At the HSE06+D3(BJ) level, triclinic C<sub>14</sub>H<sub>8</sub>AuBi<sub>6</sub>O<sub>2</sub> (P-1) (at 3 GPa) shows a mean atomic volume of 12.8 Å^3/atom.
At the r2SCAN+D3(BJ) level, Ti2W2SSe7 (P3m1) shows a ΔH<sub>f</sub> of -0.91 eV/atom.
At the GLLB-SC level, cubic Ag3 Hf1 Na1 Te4 (P-43m) ([001] axis strained uniaxially by +0.8%) shows a m<sub>e</sub>* of 0.35 m₀.
At the r2SCAN+D3(BJ) level, hexagonal Nb1 S2 (P-6m2) (at 4 GPa) shows a D(E) averaged from about 0.2 eV below to about 0.2 eV above E<sub>F</sub> of 0.844 states/eV per atom and an average Fermi velocity of 2.674 10⁵ m/s.
At the r2SCAN level, orthorhombic Al2 B3 Ga2 N7 (Imm2) shows a m<sub>e</sub>* of 0.60 m₀.
At the mBJ level, Al4GaAs5 (I-4) (remark: doubtful) shows a m<sub>e</sub>* of 0.37 m₀.
At the PBEsol level, Nb3W4Mo (P4/mmm) (-3% uniaxial strain along [110], other dimensions held) shows an optical reflectivity at a wavelength of 589 nm of 59.57 %, a n(589 nm) of 3.484, an extinction coefficient at 589 nm of 3.790, a n(193 nm) of 1.077 and an extinction coefficient at 193 nm of 3.404.
At the r2SCAN level, tetragonal Al1 Fe1 Ga1 (P4<sub>2</sub>/mmc) (remark: not the ground state) shows a shear sound speed (polycrystalline) of 3.574 km s⁻¹ and a θ<sub>D</sub> from elastic constants of 475.3 K.
According to LDA, monoclinic Hf3 Pt1 S4 Te4 (P2/m) (remark: doubtful: it includes the strain energy of another functional's geometry) has a ΔH<sub>f</sub> of -0.89 eV/atom.
According to HSE06+D3(BJ), trigonal Se2 Ta1 Te2 Zr1 (P-3m1) (at 1.5 GPa) has a mean atomic volume of 23.1 Å^3/atom.
At the PBEsol level, trigonal C2 Nb1 Ta1 (P-3m1) (at 16 GPa) shows a mean atomic volume of 12.2 Å^3/atom.
At the MACE-MPA-0 (machine-learned potential) level, tetragonal Cd1 Ge1 O4 Tl2 (I-4) shows a ΔH<sub>f</sub> of -1.28 eV/atom.
At the PET-OMat-S (machine-learned potential) level, tetragonal As4 Cd2 In1 V1 (I-4) ((001) biaxial strain, ε = +0.75%) shows a strain energy of 0.488 meV/atom and an average of the two in-plane principal stresses (tension taken as positive) of 0.369 GPa.
At the HISS level, tetragonal Ga3 La1 Mg4 (P4/mmm) shows a D(E) averaged from about 0.2 eV below to about 0.2 eV above E<sub>F</sub> of 0.294 states/eV per atom, a Voigt–Reuss–Hill shear modulus of 39.06 GPa, a VRH-averaged elastic modulus E of 94.33 GPa, a second-order elastic constant C<sub>11</sub> of 101.2 GPa, a second-order elastic constant C<sub>12</sub> of 30.39 GPa and a second-order elastic constant C<sub>13</sub> of 28.62 GPa.
According to r2SCAN, VFe4AlSi2 (R3m) (-1.6% uniaxial strain along [0001]) has a mean atomic volume of 10.6 Å^3/atom.
According to r2SCAN, orthorhombic Fe5 Pd1 Pt2 (Imm2) (lattice fixed to that of Mn<sub>2</sub>Fe<sub>5</sub>Pd) has a magnetization M of 1.77 μ_B/atom.
At the GFN1-xTB (tight binding) level, hexagonal S1 Se1 W1 (P-6m2) (P-6m2 ordering, 7% unlike pairs) (remark: doubtful: it relaxed to a cell whose proportions differ from the given one's by over 8%) shows an energy relative to the ordered P3m1 structure of 1.529 meV/atom.
At the PBEsol level, monoclinic Cd2 Pb4 S1 Se4 Te1 (C2) ((100) biaxial strain, ε<sub>∥</sub> = +1.6%, ε<sub>⊥</sub> = 0) (remark: doubtful: the gap is so narrow that the bands may be inverted) shows a directionally averaged hole effective mass (harmonic mean) of 0.240 m₀.
At the HSE06 level, orthorhombic Ga1 Li2 Se4 Tl1 (Ama2) shows a calculated band gap E<sub>g</sub> of 0.86 eV.
At the SevenNet-0 (machine-learned potential) level, tetragonal Co1 Cu4 Ni3 (I4/mmm) (at 15 GPa) shows a mean atomic volume of 10.6 Å^3/atom.
When WSe2 (P63/mmc) is measured, the volume is 20.15 Å³/atom (diffraction). At the rev-vdW-DF2 level, 2H-WSe<sub>2</sub> shows a mean atomic volume of 20.6 Å^3/atom.
According to optPBE-vdW, Ge2SSe (R3m) has a ΔH<sub>f</sub> of -0.28 eV/atom.
According to HSE06, rhombohedral Hg1 Mg2 S4 Zn1 (R3m) has a calculated band gap E<sub>g</sub> of 2.17 eV.
According to PET-OMAD-S (machine-learned potential), trigonal As2 Ca1 Cu2 Sr1 (P-3m1) ([0001] axis strained uniaxially by -0.75%) has a mean atomic volume of 20.4 Å^3/atom.